First-principles data

r2SCAN predicts that the (100) surface of AuAl8 (#139) (d_slab = 8.5 Å) (remark: doubtful) has an electronic density of states near the Fermi level (within about 0.2 eV) of 0.356 states/eV per atom.
PBEsol predicts that the (100) surface of Rb2CrCl4 (#139) (d_slab = 12.4 Å) has an electronic density of states near the Fermi level (within about 0.2 eV) of 0.102 states/eV per atom, a spin polarization ratio near the Fermi energy of 100 % and a maximum site-projected spin moment of 3.573 Bohr magnetons.
r2SCAN predicts that Fe3Sn (#221) has an electronic density of states near the Fermi level (within about 0.2 eV) of 0.408 states/eV per atom, an average electron speed at the Fermi level of 5.558 10⁵ m/s, a spin polarization ratio near the Fermi energy of -15.43 % and a maximum site-projected spin moment of 2.767 Bohr magnetons. In the lab, Fe3Sn (P63/mmc) shows an ordered moment of 2.2 μB (for Fe, saturation magnetisation).
r2SCAN+SOC predicts that the (110) surface of Ti5Te4 (#87) (d_slab = 14.3 Å) has an electronic density of states near the Fermi level (within about 0.2 eV) of 0.742 states/eV per atom.
r2SCAN+D3(BJ)-ATM gives the (10-10) surface of Ru3CuAl2 (#164) (d_slab = 7.3 Å) an electronic density of states near the Fermi level (within about 0.2 eV) of 0.678 states/eV per atom.
LDA gives the (11-20) surface of Sc4GaAlN2 (#187) (d_slab = 6.4 Å) (remark: doubtful) an electronic density of states near the Fermi level (within about 0.2 eV) of 0.825 states/eV per atom.
r2SCAN+D3(BJ) predicts that the (11-20) surface of ScPo (#194) (d_slab = 4.0 Å) has an electronic density of states near the Fermi level (within about 0.2 eV) of 0.866 states/eV per atom.
HSE06 predicts that the (110) surface of Co3CuAl4 (P2/m) (11.5 Å film) has an electronic density of states near the Fermi level (within about 0.2 eV) of 0.280 states/eV per atom.
SOGGA predicts that Cr2HfVN4 (R3m) has an electronic density of states near the Fermi level (within about 0.2 eV) of 0.572 states/eV per atom, a spin polarization ratio near the Fermi energy of 32.32 % and a maximum site-projected spin moment of 2.558 Bohr magnetons.
PBEsol+D3(BJ) gives the (10-11) surface of Bi (#194) (d_slab = 7.7 Å) (remark: doubtful) an electronic density of states near the Fermi level (within about 0.2 eV) of 0.775 states/eV per atom.
LDA predicts that Rh2InP (#59) has an electronic density of states near the Fermi level (within about 0.2 eV) of 0.300 states/eV per atom.
HSE06 predicts that the (100) surface of Ir3Zn (#139) (d_slab = 5.7 Å) has an electronic density of states near the Fermi level (within about 0.2 eV) of 0.669 states/eV per atom.
vdW-DF3-opt2 gives the (110) surface of MgPtAs (#216) (d_slab = 6.4 Å) (remark: doubtful) an electronic density of states near the Fermi level (within about 0.2 eV) of 0.455 states/eV per atom.
v2-sregTM predicts that the (001) surface of HfTiCu (#129) (d_slab = 10.6 Å) has an electronic density of states near the Fermi level (within about 0.2 eV) of 1.389 states/eV per atom.
v2-sregTM predicts that the (11-20) surface of SrAu6Ge (#166) (d_slab = 17.1 Å) has an electronic density of states near the Fermi level (within about 0.2 eV) of 0.296 states/eV per atom.
GAM predicts that the (110) surface of NbRh (#11) (d_slab = 9.5 Å) has an electronic density of states near the Fermi level (within about 0.2 eV) of 1.027 states/eV per atom.
r2SCAN gives Sc3ZnGa3Ge2 (#189) an electronic density of states near the Fermi level (within about 0.2 eV) of 0.409 states/eV per atom.
WC gives the (100) surface of CoNiInSb (#4) (d_slab = 4.9 Å) an electronic density of states near the Fermi level (within about 0.2 eV) of 1.147 states/eV per atom, a spin polarization ratio near the Fermi energy of -65.56 % and a maximum site-projected spin moment of 1.311 Bohr magnetons.
r2SCAN predicts that the (110) surface of MgZrPtPd (#216) (d_slab = 13.7 Å) (remark: doubtful) has an electronic density of states near the Fermi level (within about 0.2 eV) of 0.617 states/eV per atom.
PBEsol predicts that the (110) surface of ZrTiCoPd (P4mm) (6.3 Å film) has an electronic density of states near the Fermi level (within about 0.2 eV) of 0.936 states/eV per atom.
r2SCAN+D3(BJ) predicts that the (110) surface of Sc4ZrRh5 (#123) (d_slab = 9.1 Å) (remark: doubtful) has an electronic density of states near the Fermi level (within about 0.2 eV) of 0.556 states/eV per atom.
EV93 gives the (110) surface of YScRhPt (#99) (d_slab = 9.4 Å) (remark: doubtful) an electronic density of states near the Fermi level (within about 0.2 eV) of 0.596 states/eV per atom.
r2SCAN gives the (10-10) surface of Sc4AgCu2Ga (#166) (d_slab = 4.0 Å) an electronic density of states near the Fermi level (within about 0.2 eV) of 1.074 states/eV per atom.
PBEsol gives the (10-10) surface of TiNiGa (P-62m) (5.8 Å film) an electronic density of states near the Fermi level (within about 0.2 eV) of 1.225 states/eV per atom.